hcp Y (space group P63/mmc) by LAK => local spin moment on Y 0.44 Bohr magnetons
C15 YFe2 (space group Fd-3m) by DFT (LDA) => local spin moment on Y 0.19 Bohr magnetons, local spin moment on Fe 1.48 Bohr magnetons; vs observed: ordered moment 1.77 μB (MgCu2 type, for Fe)
YFe3 (space group R-3m) by RPBE => local spin moment on Y 0.38 Bohr magnetons, local spin moment on Fe 2.42 Bohr magnetons; vs observed: ordered moment 1.77 μB (polycrystal, for Fe, 2 K, mean over Fe sites)